| Formula | Symmetry | Case | Theory | Remark | Result | measured |
|---|---|---|---|---|---|---|
| CsRb2BiF6 | R3 | (0001)-plane biaxial strain: -0.5% | HSEsol | - | volume per atom 23.0 A^3/atom | - |
| InAl2PAs2 | P3m1 | - | PET-MAD-S 1.6 (machine-learned potential) | - | volume per atom 23.8 A^3/atom | - |
| BeH2 | I-42d | uniaxial strain ∥ [100]: -1.2% | G0W0+BSE | - | electron–hole binding energy of the lowest direct excitonic state 0.866 eV; lowest dipole-allowed exciton energy 8.003 eV; n at 589 nm including e–h interaction 1.798 | unstrained BeH2 (phase not stated): refractive index = 1.648 (at 589 nm) |
| BiSb3Te6 | Cm | - | HSE06+D3(BJ) | doubtful: it includes the strain energy of another functional's geometry | Bi2Te3–Sb2Te3 mixing energy (R3m endmembers as reference) 0.868 meV/atom | - |
| InAl5N4Sb2 | R3 | - | rev-vdW-DF2 | - | calculated band gap E_g 0.00 eV | - |
| ordered Ga0.2Al0.8As0.2Sb0.8 | R3m | (0001)-plane biaxial strain: +3% | HISS | - | volume per atom 29.0 A^3/atom | - |
| ordered TiS0.4Se1.2Te0.4 | P3m1 | (0001)-plane biaxial strain: +2% | vdW-DF3-opt2 | - | calculated band gap E_g 0.00 eV | - |
| HfRuI2Br4 | C2/m | - | TM | doubtful | harmonic mean of the directional hole effective masses 6.833 m_0 | - |
| TiNbC | R-3m | - | rev-vdW-DF2 | - | DOS within ~0.2 eV of E_F 0.692 states/eV per atom | - |
| MgSnSe2 | R-3m | - | BEEF-vdW | - | formation enthalpy -0.80 eV atom⁻¹ | - |
| SnGe7Si4 | P1 | - | GFN1-xTB (tight binding) | - | calculated minimum direct band gap 0.338 eV | - |
| CdPb4SSe4 | I-4m2 | - | vdW-DF-cx | doubtful: it includes the strain energy of another functional's geometry | formation enthalpy -0.37 eV atom⁻¹ | - |
| InWO4 | Cmmm | - | TPSS | - | calculated band gap E_g 0.00 eV | - |
| Zn2HfO4 | Imma | - | PET-MAD-S 1.6 (machine-learned potential) | - | arithmetic mean of the Voigt and Reuss shear moduli 62.84 GPa; Hill-averaged Young's modulus 166.6 GPa; Poisson's ratio from the Hill-averaged bulk and shear moduli 0.325; longitudinal sound speed in the polycrystalline material 5.659 km s⁻¹; speed of sound (shear waves, polycrystal) 2.880 km s⁻¹; Debye characteristic temperature from elastic data 423.4 K | - |
| NaSrAlF6 | P312 | - | GGA-PBEsol | - | volume per atom 13.9 A^3/atom | NaSrAlF6 (Pna21): volume = 12.72 Å³/atom (diffraction) |
| Mg4RhNi | P4/mmm | - | SevenNet-l3i5 (machine-learned potential) | - | arithmetic mean of the Voigt and Reuss shear moduli 21.58 GPa; Hill-averaged Young's modulus 56.87 GPa; elastic constant C11 90.18 GPa; elastic constant C12 55.66 GPa; elastic constant C13 49.54 GPa; elastic constant C33 45.35 GPa | - |